Simulation summary

Calculations on Rb2PbF6 [Fm-3m] with r²SCAN+rVV10 yield a formation energy of -2.6 eV per atom.
Calculations on Ti2Fe2AlC3 [P63/mmc] with r²SCAN yield a formation energy of -0.4 eV per atom.
With GGA-PBEsol, we obtain for Ba2LaNbO6 [C2/m] a formation energy of -3.1 eV per atom.
Calculations on LiFeMoO4Cl [P21/m] with r²SCAN yield a formation energy of -1.9 eV per atom.
Calculations on NbSe2I2 [P-1] with r²SCAN+rVV10 yield a formation energy of -0.7 eV per atom.
With r²SCAN, we obtain for RbNa2CuS2 [I4/mmm] a formation energy of -1.1 eV per atom.
Calculations on BiB2AsO6 [P1] with r²SCAN yield a formation energy of -1.9 eV per atom.
Calculations on ZnHfN2 [Pmc21] with r²SCAN yield a formation energy of -1.1 eV per atom.
With r²SCAN, we obtain for T-YTaO4 [I41/a] a formation energy of -3.5 eV per atom. In the lab, YTaO4 (M' monoclinic, P2/c) shows a formation enthalpy of -2067 kJ/mol, or -3.571 eV/atom (powder, 298 K, oxide melt solution calorimetry with literature oxide enthalpies).
Calculations on zirconium sulphate (Zr(SO4)2) [P-3m1] with r²SCAN+D4 yield a formation energy of -2.1 eV per atom. As measured, Zr(SO4)2 (Pnma) has a formation enthalpy of -2217.1 kJ/mol, or -2.089 eV/atom (298 K).
With r²SCAN+rVV10, we obtain for KCu5S3 [Pmma] a formation energy of -0.4 eV per atom.
Calculations on Cs2CeBr6 [Fm-3m] with r²SCAN yield a formation energy of -2.0 eV per atom.
With HSE, we obtain for Li3AlP2 [P42/mcm] a formation energy of -0.8 eV per atom.
With r²SCAN, we obtain for cubic double perovskite Ba2YBiO6 a formation energy of -2.7 eV per atom.
With GGA-PBE, we obtain for Cs2LiSbS4 [Fddd] a formation energy of -0.9 eV per atom.
With r²SCAN, we obtain for BiTiRuO6 [P312] a formation energy of -1.9 eV per atom.
Calculations on lead(II) selenite (PbSeO3) [Pc] with GGA-PBE yield a formation energy of -1.0 eV per atom. In the lab, PbSeO3 (monoclinic, P21/m) shows a formation enthalpy of -537.6 kJ/mol (298 K).
Calculations on ordered Bi2Te1.25S1.75 [R3m] with GGA-PBE yield a formation energy of -0.3 eV per atom.
Calculations on RbMnZrF7 [Cmcm] with GGA-PBE yield a formation energy of -3.2 eV per atom.
Calculations on CuGaSi2As4 [I-42m] with r²SCAN yield a formation energy of -0.2 eV per atom.
With GGA-PBE, we obtain for hydrogen fluoride (HF) [Cmc21] a formation energy of -1.6 eV per atom.
Calculations on Cu3Al [I4/mmm] with r²SCAN yield a formation energy of -0.2 eV per atom. In the lab, Cu3Al (phase not stated) shows a formation enthalpy of -16.8 kcal/mol (298 K).
With GGA-PBE, we obtain for lithium rhenate(VII) (LiReO4) [Cm] a formation energy of -1.9 eV per atom. Experimentally, LiReO4 (phase not stated) has a formation enthalpy of -1060.4 kJ/mol (298.15 K).
Calculations on Gd3RhPt2Sn3 [P-62m] with GGA-PBE yield a formation energy of -1.0 eV per atom.